According to r²SCAN, calcium ferrite-type MgAl2O4 (remark: without LO-TO splitting) has an ω_max(Γ) of 862 cm^-1. Experiment gives MgAl2O4 (cubic spinel, Fd-3m) a highest zone-centre phonon of 782 cm⁻¹ (single crystal, Raman spectroscopy).
At the HSE level, YHfTaO6 (space group P212121) (remark: without LO-TO splitting) shows an ω_max(Γ) of 859 cm^-1.
According to r²SCAN, ThHfO4 (space group C2/c) (remark: without LO-TO splitting) has an ω_max(Γ) of 694 cm^-1.
According to r²SCAN, triclinic Mg2Hf3Zr2O12 (space group P-1, #2) (remark: without LO-TO splitting) has an ω_max(Γ) of 762 cm^-1.
According to r²SCAN, monoclinic GdTaO4 (space group C2/c, #15) (remark: without LO-TO splitting) has an ω_max(Γ) of 820 cm^-1.
At the r²SCAN level, rhombohedral Ra3(AsO4)2 (space group R-3m, #166) (remark: without LO-TO splitting) shows an ω_max(Γ) of 826 cm^-1.
At the r²SCAN level, monoclinic Ca3HfZrO7 (space group P21, #4) (remark: without LO-TO splitting) shows an ω_max(Γ) of 763 cm^-1.